DFT results

Compound	Space group	Theory	Remark	ΔH_f [eV per atom]	measured
CrFeZn₂	P4/mmm	PET-OMat-S (machine-learned potential)	not the ground state	0.21	-
Li₂BC₂	I4/mmm	PBE	-	0.68	-
AuGaTe₂	P4/nmm	MACE-MPA-0 (machine-learned potential)	doubtful: it includes the strain energy of another functional's geometry	-0.15	-
TiTaWCo₉	P3m1	LDA	doubtful: it includes the strain energy of another functional's geometry	-0.30	-
Y₃In₅N₈	Cmm2	LDA	-	-0.81	-
NaK₃S₂	Fd3̄m	PW91	doubtful: it includes the strain energy of another functional's geometry	-0.88	-
ScZn₂Te₃Cl	P6̄m2	PBEsol	-	-0.60	-
LuPb2AsO6	P4/mmm	PBE	-	-1.46	-
MgNb₂O₆	P4̄2₁m	PBEsol	doubtful: it includes the strain energy of another functional's geometry	-2.78	MgNb2O6 (Pbcn): formation enthalpy -2.966 eV/atom (powder, DSC heat of reaction of MgO with Nb2O5)
Al₄Sb₃As	P3m1	SCAN	doubtful: it includes the strain energy of another functional's geometry	-0.28	-
GaGe₂SbSe₅	P3m1	LDA	doubtful: it includes the strain energy of another functional's geometry	-0.28	-
TiInN₂	P4/mmm	LDA	-	-0.77	-